Computed values

L11 NiCu (R-3m), -1.6% uniaxial strain along [1-100] by DFT-LDA -> calculated band gap E$_{g}$ 0.00 eV
CrNiO$_{4}$ (Cmcm), under uniaxial strain of +1% in the [100] direction, other dimensions fixed by CHGNet 0.3.0 (machine-learned potential) -> E$_{strained}$ − E$_{unstrained}$ 0.430 meV/atom, uniaxial stress (tension positive) 1.147 GPa
AsGa$_{2}$P (P-4m2), lattice parameters set to In$_{2}$PAs values by GFN1-xTB (tight binding) (remark: without LO-TO splitting) -> highest optical phonon frequency at Γ 231 cm^-1
Hf2SSe2Te (P3m1), at 0.5 GPa by rev-vdW-DF2 -> calculated band gap E$_{g}$ 0.00 eV
NiW (Pmm2), -1% biaxial strain in the (001) plane by GGA-PBEsol -> longest Ni bond length in the first coordination shell 3.040 Å, strain perpendicular to the (001) plane 1.086 %
Mo$_{2}$O$_{8}$Zr (P-3m1), (0001) biaxial strain, ε = +1.5% by PBE+D3(BJ) -> volume per atom 15.7 Å^3/atom; vs experiment: unstrained Mo2O8Zr (C2/c): volume 13.00 Å³/atom (diffraction)
HfPtSe$_{4}$ (P-3m1) by PBE+D3(BJ) -> electronic DOS in a window of about ±0.2 eV centered on the Fermi energy 0.131 states/eV per atom
C$_{2}$TiV (P4/mmm) by GGA-PBE -> lattice parameter along the a axis 3.004 Å, c-axis length 4.223 Å, crystallographic density D$_{x}$ 5.352 g/cm3, average nearest-neighbor distance 2.111 Å
HfTa$_{2}$W$_{2}$Zr (Pmma) by GGA-PBEsol -> calculated band gap E$_{g}$ 0.00 eV
C$_{2}$Cr$_{4}$SnZn (P-6m2) by DFT-LDA -> magnetization M 0.24 Bohr magnetons per atom
Ge$_{2}$HfN$_{8}$Si$_{3}$ (Pm) by GGA-PBE (remark: doubtful) -> orientationally averaged effective hole mass (harmonic average) 1.415 m_e
HfMgZr$_{2}$ (Pmm2) by GGA-PBEsol -> volume per atom 21.9 Å^3/atom